## Sn3TiS7Se (No. 160), uniaxial strain ε = +1% along [0001]
DFT-HSE06 results
V/N: 23.3 Å3/atom

## Sr2ZrPt3Sb4 (P-4m2)
DFT-r2SCAN results
V/N: 24.4 Å3/atom

## CdZn7O8 (P3m1)
DFT-PBEsol results
V/N: 12.3 Å3/atom

## Al2CuPt2MnTi2 (No. 115)
MACE-MPA-0 (machine-learned potential) results
V/N: 14.2 Å3/atom

## L12 Co3V, +2% biaxial strain parallel to (111)
DFT (LDA) results
V/N: 10.4 Å3/atom
experiment: unstrained Co3V (P6/mmm): volume 11.21 Å³/atom (diffraction)

## Al3Au2PtZr2Hf (No. 38), -3% biaxial strain parallel to (001)
SevenNet-0 (machine-learned potential) results
V/N: 18.4 Å3/atom

## NiIr2 (No. 164), +1.5% biaxial strain parallel to (11-20)
r²SCAN+rVV10 results
V/N: 13.3 Å3/atom

## Cu4Al3 (C2/m)
DFT-r2SCAN results
V/N: 12.8 Å3/atom

## Al2Ti2O7 (C2/c)
PET-MAD-S 1.6 (machine-learned potential) results
V/N: 12.0 Å3/atom

## SrMgZnSi2 (I-4)
DFT-PBEsol results
V/N: 20.2 Å3/atom

## BeMg2Te3 (Cmc21)
DFT-r2SCAN results
V/N: 29.7 Å3/atom

## β-stannous selenide (No. 63), under 2 GPa pressure
rVV10 results
V/N: 26.8 Å3/atom
experiment: SnSe (Fm-3m) at ambient pressure: volume 27.27 Å³/atom (diffraction)